Calculated properties

Ga4NP3 [Cm, monoclinic], Te_P defect (site 6 of 6), substituted fraction x = 1/12 by DFT (r2SCAN) → computed maximum gap around the Fermi energy 0.818 eV, computed E_LUMO − E_HOMO 0.000 eV
beta-Sr2SiO4 [P21/c], H substituting for O (site 3 of 4), 1 in 16 by AM05 → computed maximum gap around the Fermi energy 3.403 eV, computed E_LUMO − E_HOMO 0.573 eV
Al2Ga5InN8 [C222, orthorhombic] by DD-RSH-CAM → computed maximum gap around the Fermi energy 3.528 eV, computed E_LUMO − E_HOMO 3.528 eV
HfSn3S2Se6 [Pm], Te substituting for S (next to 3 Sn), 1 in 8 by HSE06+D3(BJ) → computed maximum gap around the Fermi energy 0.378 eV, computed E_LUMO − E_HOMO 0.378 eV
In2Sc3Y3N8 [P2/m, monoclinic], P_N defect (next to 1 In, 2 Sc and 3 Y), substituted fraction x = 1/16 by hybrid DFT (HSE06) → computed maximum gap around the Fermi energy 1.190 eV, computed E_LUMO − E_HOMO 1.190 eV
AlGa7Te2Se6 [P3m1, trigonal] by DSH → computed maximum gap around the Fermi energy 1.888 eV, computed E_LUMO − E_HOMO 1.888 eV
Ga6InP7 [R3m, rhombohedral], Al_Ga defect (site 1 of 6), substituted fraction x = 1/18 by B1WC → computed maximum gap around the Fermi energy 2.120 eV, computed E_LUMO − E_HOMO 2.120 eV
hexagonal gallium monophosphide, Al_Ga defect, substituted fraction x = 1/24 by HISS → computed maximum gap around the Fermi energy 2.499 eV, computed E_LUMO − E_HOMO 2.499 eV; vs experiment: GaP (P63mc): band gap 2.19 eV (nanostructure, film, 10 K, photoluminescence excitation)
scheelite-type CaMoO4 [I41/a], W substituting for Ca, 1 in 4 by DFT (r2SCAN) (remark: doubtful) → computed maximum gap around the Fermi energy 1.946 eV; vs experiment: undoped CaMoO4 (tetragonal scheelite, I41/a): band gap 4.5 eV (single crystal, optical absorption)
Cd4Se3Te [Pm, monoclinic] by DFT (r2SCAN) → computed maximum gap around the Fermi energy 0.826 eV, computed E_LUMO − E_HOMO 0.826 eV
Al2ZnSe3Te [P1, triclinic], Ag_Zn defect, substituted fraction x = 1/5 by DFT (r2SCAN) → computed maximum gap around the Fermi energy 2.191 eV, computed E_LUMO − E_HOMO 0.127 eV
SrBiO3 [R3] by rSCAN → computed maximum gap around the Fermi energy 2.017 eV, computed E_LUMO − E_HOMO 2.017 eV
Zn6Se5Te [P3m1, trigonal] by hybrid DFT (HSE06) → computed maximum gap around the Fermi energy 1.528 eV, computed E_LUMO − E_HOMO 1.528 eV
Cu2CdSiS4 [Pmn21], Se substituting for Cu, 1 in 8 by hybrid DFT (HSE06) → computed maximum gap around the Fermi energy 1.715 eV, computed E_LUMO − E_HOMO 0.631 eV, total spin magnetic moment of the cell 1 Bohr magnetons, max. atomic spin moment m_s 0.306 Bohr magnetons; vs experiment: undoped Cu2CdSiS4 (orthorhombic, Pmn21): band gap 2.45 eV
VBiMg2O6 [Cmcm, orthorhombic], S_O defect (4-fold site), substituted fraction x = 1/24 by BEEF-vdW → computed maximum gap around the Fermi energy 2.936 eV, computed E_LUMO − E_HOMO 2.936 eV
RbSn2Cl5 [I4/mcm] by DFT-PBEsol → computed maximum gap around the Fermi energy 2.869 eV, computed E_LUMO − E_HOMO 2.869 eV
Fe2Sr2LiN3 [C2/c, monoclinic] by hybrid DFT (HSE06) → computed maximum gap around the Fermi energy 1.658 eV, computed E_LUMO − E_HOMO 1.658 eV, max. atomic spin moment m_s 3.003 Bohr magnetons
Zn7S3Te4 [Imm2, orthorhombic] by SCAN0 → computed maximum gap around the Fermi energy 2.403 eV, computed E_LUMO − E_HOMO 2.403 eV
PbCdSe2 [R3m], neutral Cd vacancy, 28-atom cell by SCAN+rVV10 → computed maximum gap around the Fermi energy 1.463 eV, computed E_LUMO − E_HOMO 0.000 eV
YInSe3 [R3m], As substituting for Se (next to 1 In), 1 in 21 by HSE06+D3(BJ) → computed maximum gap around the Fermi energy 1.154 eV, computed E_LUMO − E_HOMO 0.000 eV
barium titanium oxide [Amm2, orthorhombic], As_Ti defect, substituted fraction x = 1/6 by hybrid DFT (HSE06) (remark: doubtful: the run may have ended in a false, metastable or unconverged electronic or spin state) → computed maximum gap around the Fermi energy 1.991 eV, computed E_LUMO − E_HOMO 0.000 eV, total spin magnetic moment of the cell 0.000 Bohr magnetons, max. atomic spin moment m_s 0.000 Bohr magnetons; vs experiment: undoped BaTiO3 (tetragonal, P4mm): band gap 3.26 eV (298 K)
In2Cd2O5 [R3m, rhombohedral] by DFT (r2SCAN) → computed maximum gap around the Fermi energy 0.621 eV, computed E_LUMO − E_HOMO 0.621 eV
BSi2P [I-42d, tetragonal] by HSEsol → computed maximum gap around the Fermi energy 0.887 eV, computed E_LUMO − E_HOMO 0.887 eV
kesterite-type copper zinc tin selenide, Cd_Cu defect (site 1 of 2), 25% Cd substitution by DFT-PBEsol → computed maximum gap around the Fermi energy 0.218 eV, computed E_LUMO − E_HOMO 0.000 eV; vs experiment: undoped Cu2ZnSnSe4 (kesterite, I-4): band gap 1.0 eV (approximate value)
thortveitite-type scandium digermanate by PBE0 → computed maximum gap around the Fermi energy 7.094 eV, computed E_LUMO − E_HOMO 7.094 eV
zinc orthosilicate-II, Mo_Si defect, substituted fraction x = 1/6 by DFT-PBEsol (remark: doubtful: the moment doesn't fit the electron count, so bands are partly filled on this k-mesh) → computed maximum gap around the Fermi energy 2.699 eV, computed E_LUMO − E_HOMO 0.000 eV; vs experiment: undoped Zn2SiO4 (willemite, R-3): band gap 5.4 eV
Ge3Si4 [I-4m2, tetragonal] by DFT-PBEsol → computed maximum gap around the Fermi energy 0.351 eV, computed E_LUMO − E_HOMO 0.351 eV
alpha-Cu3V2O8 [P-1] by PBEsol0 → computed maximum gap around the Fermi energy 3.493 eV, computed E_LUMO − E_HOMO 3.493 eV, max. atomic spin moment m_s 0.764 Bohr magnetons; vs experiment: band gap 2.18 eV (powder, diffuse reflectance)
antiferrodistortive strontium titanium oxide, H_O defect (6-fold site), substituted fraction x = 1/24 by hybrid DFT (HSE06) → computed maximum gap around the Fermi energy 3.200 eV, computed E_LUMO − E_HOMO 0.000 eV; vs experiment: undoped SrTiO3 (perovskite, I4/mcm): band gap 3.22 eV (single crystal, 8 K, photoluminescence)
rubidium hexafluorozirconate [P-3m1, trigonal] by HISS → computed maximum gap around the Fermi energy 10.38 eV, computed E_LUMO − E_HOMO 10.38 eV
TiO2-II [Pbcn] by MS-B86bl → computed maximum gap around the Fermi energy 3.033 eV, computed E_LUMO − E_HOMO 3.033 eV; vs experiment: TiO2 (Pbcn): band gap 3.18 eV (powder, nanostructure, valence-loss EELS and UV-VIS diffuse reflectance)
Ba3Se2Po [P-3m1, trigonal], neutral Se_Po defect, supercell of 24 atoms by hybrid DFT (HSE06) → computed maximum gap around the Fermi energy 2.291 eV, computed E_LUMO − E_HOMO 2.291 eV